Computed values

crystal & symmetry & case & method & remark & result & measured \\
\hline
Ge₂Te₅ & C2/m & - & HSE06 & - & theoretical VBM–CBM gap 0.33 eV & - \\
Sn₃PdAu₃ & R3̄ & - & HSE06 & - & atomic volume 22.7 Å^3/atom & - \\
Ti2MnIr2PdAl2 & P-4m2 & - & MACE-MPA-0 (machine-learned potential) & - & atomic volume 14.3 Å^3/atom & - \\
CuCoLa₂Ge₂ & P6̄m2 & - & PET-OMat-S (machine-learned potential) & - & lowest q = 0 optical phonon frequency ν_opt (minus sign if imaginary) 71.42 cm-1 & - \\
CuNb & P4/mmm & - & AM05 & - & theoretical VBM–CBM gap 0.00 eV & - \\
Zr₂CuSb₃ & P4̄m2 & - & r2SCAN & - & ρ_calc 7.626 g/cm3; mean nearest-neighbour distance 2.888 angstrom; cell parameter a 3.927 angstrom; unit-cell parameter c 8.633 angstrom; average distance from the Zr site to its 9 nearest neighbors 2.989 angstrom & a = 3.94 Å (powder X-ray diffraction) \\
NiNb₂O₆ (nickel niobate) & P4₂/mnm & - & evGW0@r2SCAN & - & theoretical VBM–CBM gap 3.47 eV & NiNb2O6 (columbite-type orthorhombic, Pbcn): band gap 2.2 eV \\
AlCrZr₄N₂ & P6̄m2 & - & MACE-MPA-0 (machine-learned potential) & - & bulk elastic modulus 94 GPa & - \\
ZnMg₂As₂ & Ibam & -1.5% uniaxial strain along [001] & TM & doubtful: the gap is so narrow that the bands may be crossed or inverted & theoretical VBM–CBM gap 0.02 eV & - \\
corundum-type vanadium sesquioxide & - & - & r2SCAN & - & refractive index at 193 nm 2.685 & - \\
Hf2GaN & R-3m & - & MACE-MPA-0 (machine-learned potential) & - & E_f -1.11 eV/atom & - \\
Zn₂Pt₂La & I4/mmm & - & vdW-DF2 & - & stiffness matrix element C33 121.6 GPa; stiffness matrix element C44 23.70 GPa; Voigt-Reuss-Hill Poisson ratio ν_VRH 0.384; polycrystalline longitudinal sound velocity 3.409 km s⁻¹; transverse acoustic velocity v_T in polycrystalline form 1.480 km s⁻¹; Debye temperature from elastic wave velocities 179.3 K & - \\
carbon dioxide-III & - & +0.75% biaxial strain in the (010) plane & HSE06+D3 & - & maximum first-shell bond length around carbon 1.162 angstrom; lattice strain perpendicular to the (010) planes -0.533 % & - \\
Ag₂BeGeS₄ & I4̄2m & - & PBEsol & - & arithmetic mean of the Voigt and Reuss shear moduli 26.67 GPa; Young's modulus (Voigt–Reuss–Hill average) 71.45 GPa; stiffness matrix element C11 87.17 GPa; stiffness matrix element C12 61.99 GPa; stiffness matrix element C13 64.19 GPa & - \\
Ni₈PtFeMn₂ & Cm & - & BEEF-vdW & doubtful: it includes the strain energy of another functional's geometry & E_f -0.12 eV/atom & - \\
MoNb₂O₈ & Cmm2 & on the lattice of V2MoO8 & PBEsol & - & electron effective mass m* 0.75 m_e & - \\
MnS₂ (manganese disulfide) & P6₃mc & - & rev-vdW-DF2 & - & atomic volume 17.4 Å^3/atom & MnS2 (Pa-3): volume 18.76 Å³/atom (diffraction) \\
Rh₂Eu & Fd3̄m & -1.2% biaxial strain in the (001) plane & BEEF-vdW & - & atomic volume 18.8 Å^3/atom & unstrained Rh2Eu (Fd-3m): volume 17.73 Å³/atom (diffraction) \\
ordered Sn₁.₅GeSi₀.₅N₄ & R3m & +1% uniaxial strain along [1-100] & r2SCAN & - & atomic volume 11.3 Å^3/atom & - \\
HgSn₂C₃N₆ & C2/m & - & PBEsol & without LO-TO splitting & maximum zone-center phonon frequency (no LO-TO splitting) 2091 cm-1 & - \\
C₂₀H₁₄N₂ & P1̄ & at 3 GPa & non-SCC DFTB+LJ (tight binding) & doubtful & electron effective mass m* 6.30 m_e & - \\
BaCaMo2O8 & I-4 & - & PBEsol & - & theoretical VBM–CBM gap 3.61 eV & - \\
Al₅NiNbTa & Pmm2 & - & optPBE-vdW & - & E_f -0.32 eV/atom & - \\
TeAsI & P2₁/m & - & LDA & - & harmonic mean of the directional hole effective masses 0.708 m_e & - \\
Ni5O8 & F-43m & - & r2SCAN+rVV10 & doubtful & density of electronic states g(E) within roughly 0.4 eV on either side of the Fermi level 0.402 states/eV per atom; maximum atom-resolved spin moment 1.630 Bohr magnetons & - \\
chalcopyrite copper gallium telluride & - & +1% uniaxial strain along [110] & GW (G0W0@PBE) & - & theoretical lowest direct bandgap 0.928 eV & unstrained CuGaTe2 (chalcopyrite, I-42d): band gap 1.23 eV \\
Sn₃MoS₂Se₆ & P3m1 & - & r2SCAN+rVV10 & - & atomic volume 24.1 Å^3/atom & - \\
C₁₀H₂I₂O₂S₂ & P2₁/c & at 6 GPa & rVV10 & - & harmonic mean of the directional hole effective masses 0.940 m_e & - \\
Al₂Co₂Ti & R3m & -2% uniaxial strain along [0001] & r2SCAN & - & magnetic moment 0.37 μ_B/atom & - \\
Sr3Fe2O4F2 & I4/mmm & - & r2SCAN & - & bulk elastic modulus 99 GPa & - \\
B₆As₅Sb & Pm & -1% biaxial strain in the (100) plane & PET-OMat-S (machine-learned potential) & - & atomic volume 14.5 Å^3/atom & - \\
ordered Sr₀.₅Ca₀.₅Cu₂O₂ & I4̄m2 & - & HSE06 & - & atomic volume 14.1 Å^3/atom & - \\